Calculated properties

Task: estimate the PBE result for the neutral V_Al defect in rhombohedral TaAl in R-3m, no. 166 (supercell size: 32 atoms, chemical potential limit: Ta-rich) (remark: doubtful).
Answer: defect formation energy 2.38 eV

Task: estimate the PBEsol result for monoclinic Hf2V2CN3 in C2/m, no. 12.
Answer: density of states within about 0.2 eV of the Fermi level 0.495 states/eV per atom, shear modulus (Hill average) 158.3 GPa, Young's modulus (Hill average) 397.5 GPa, Poisson's ratio (Hill average) 0.255, longitudinal speed of sound in a polycrystal 6.795 km/s and transverse speed of sound in a polycrystal 3.895 km/s

Q: What does LAK give for the neutral V_O defect (3-fold site) in monoclinic H2FeSO5 in C2/c, no. 15 (cell size N_atoms = 36)?
A: The net spin moment of the cell is 16 μB and the largest spin moment on one atom is 3.690 μB.

Task: estimate the EAM (force field) result for a (1 0 0)-oriented surface of orthorhombic Fe2Co in Fmmm, no. 69 (5.6 Å thick).
Answer: surface energy 1.89 J/m²

Q: What does rVV10 give for a sheet of WMoS4 in Pmma (2 layers)?
A: The electron affinity is 4.33 eV.

Task: estimate the PBEsol result for monoclinic ordered In0.5Ga0.5TlSe2 in P2/m, no. 10.
Answer: theoretical band gap 0.00 eV

Task: estimate the PBE result for a (10-10)-oriented surface of trigonal Hf3CN2 in P-3m1, no. 164 (11.2 Å thick).
Answer: density of states within about 0.2 eV of the Fermi level 0.258 states/eV per atom

Task: estimate the BLYP+D3(BJ) result for a (0 1 0)-oriented surface of orthorhombic Ga3As2Sb in Imm2, no. 44 (18.5 Å thick) (remark: doubtful: it includes the strain energy of another functional's geometry).
Answer: surface energy 0.99 J/m²

Q: What does PBEsol give for a (10-10)-oriented surface of wurtzite cadmium sulphide (7.2 Å thick)?
A: The theoretical band gap is 1.57 eV.
In the lab, bulk CdS (P63mc) shows a band gap of 2.5 eV (298 K).

Q: What does PBEsol give for the (010) surface of HfTaSi in Amm2 (5.3 Å film)?
A: The work function is 4.00 eV.

Task: estimate the r2SCAN result for a (0001)-oriented surface of tellurium-I (15.9 Å thick).
Answer: work function 4.52 eV
In the lab, Te (P3121) shows a work function of 4.95 eV.

Task: estimate the HSE06 result for orthorhombic Cs6Cl5Br in Cmmm, no. 65.
Answer: theoretical widest gap near the Fermi level 6.175 eV and theoretical gap between filled and empty levels 6.175 eV

Q: What does LAK give for orthorhombic ordered Sc0.5Al0.25In0.25N in Pmm2, no. 25 (remark: doubtful: it includes the strain energy of another functional's geometry)?
A: The energy of mixing from ScInN2 and ScAlN2 in the Pmmn structure is 77.72 meV/atom.

Q: What does PBE0 give for the neutral Zr_i defect in tetragonal ordered Hf0.75Zr0.25O2 in I-42m, no. 121 (cell size N_atoms = 24)?
A: The theoretical widest gap near the Fermi level is 2.743 eV and the theoretical gap between filled and empty levels is 1.953 eV.

Q: What does PBEsol give for the (110) surface of Cd3SeS2 in Cmc21 (18.8 Å film)?
A: The surface energy is 0.36 J/m².

Task: estimate the PBEsol result for a (1 1 0)-oriented surface of orthorhombic CoNiB in Fmmm, no. 69 (3.6 Å thick).
Answer: mean distance to the nearest neighbour 1.937 Å, distance between the film's outermost nuclei 2.511 Å and shortest distance between two atoms 1.852 Å